Formula  Symmetry  Functional  Atomic volume [Å³ per atom]  experiment
ErAgGe  P-62m  DFT-PBE  20.5  volume = 20.03 Å³/atom (diffraction)